Calculated properties

crystal; space group; system; functional; result; measured
Al3CuAu2Y3; P-62m, No. 189; -; HISS; average DOS within approximately ±0.2 eV of the Fermi level 0.316 states/eV per atom; -
Pb3MgSe2Te2; R3m; +2% biaxial strain in the (10-10) plane; hybrid DFT (HSE06); theoretical band gap Eg 0.82 eV; -
powellite (MoCaO4); -; -; DFT (PBEsol); ΔHf -2.59 eV per atom; formation enthalpy = -1546 kJ/mol (298 K, Kubaschewski's thermochemical tables)
CdSr2Br6; P-31m, No. 162; at 1.5 GPa; DFT-LDA; theoretical band gap Eg 2.76 eV; -